Calculated properties

crystal  space group  case  experiment  theory  remark  result
KSbF6  Fm-3m  -  -  HLE16  -  calculated band gap 5.86 eV
BaSnSeTe  Pmm2  -  -  r²SCAN  -  calculated direct gap E_g,dir 0.815 eV
zinc-blende HgSe  -  ε_biax = -2% in the (111) plane  unstrained HgSe (F-43m): volume 28.15 Å³/atom (diffraction)  GGA-PBEsol  -  V/N 28.3 Å³/atom
Ir2ZnAl  Fm-3m  -  -  r²SCAN  -  cell parameter a 5.991 Å; density ρ 14.72 g/cm³; average distance from each atom to its closest neighbor 2.594 Å
K2Li2SeTe  P4mm  -1.2% [110] uniaxial strain  -  GGA-PBEsol  -  V/N 26.3 Å³/atom
zinc-blende Si0.5Ge0.5  -  +1.2% [001] uniaxial strain  Si0.5Ge0.5 (diamond-type random alloy, Fd-3m): highest zone-centre phonon 490 cm⁻¹ (film, 300 K, Raman scattering)  DFT-LDA  without LO-TO splitting  highest phonon wavenumber at q = 0 (without LO–TO splitting) 410 cm-1
Ca2AuO2I  R-3m  -  -  GGA-PBEsol  -  reciprocal of the direction-averaged inverse hole effective mass 0.536 m0; Hill-averaged shear modulus G_H 23.05 GPa; VRH-averaged elastic modulus E 61.10 GPa; C11 98.33 GPa; C12 46.22 GPa
Sr2MgAu  R3m  -  -  GGA-PBEsol  without LO-TO splitting  highest phonon wavenumber at q = 0 (without LO–TO splitting) 261 cm-1
MgHfIrAl  F-43m  -  -  GGA-PBEsol  -  bulk modulus K 157 GPa
Te2O3F2  P-1  -1% biaxial strain in the (001) plane  -  r2SCAN+D4  -  energy difference ΔE with respect to the unstrained lattice 0.682 meV per atom; avg. in-plane stress (+ = tension) -0.777 GPa
SnPt2S4Se2  P3m1  -1.5% uniaxial strain along [1-100]  -  rVV10  -  calculated direct gap E_g,dir 0.774 eV
BeSe  P63/mmc  -  -  GFN1-xTB (tight binding)  -  total energy per atom referenced to the zinc-blende (B3) structure 777.1 meV per atom
CsYIn2Br6  R3  -  -  GGA-PBEsol  -  CBM effective mass 2.51 m0
Sc3GaO  Pm-3m  in the Sc3FeO lattice  -  r2SCAN+rVV10  -  DOS within ~0.2 eV of E_F 0.592 states/eV per atom
Sc6CoRu3Ni2  I4mm  -  -  r²SCAN  -  calculated band gap 0.00 eV
Ag2Cd2I3Cl3  Cm  -  -  GGA-PBEsol  -  polycrystalline shear wave velocity 1.045 km s⁻¹; Debye temperature from elastic wave velocities 114.2 K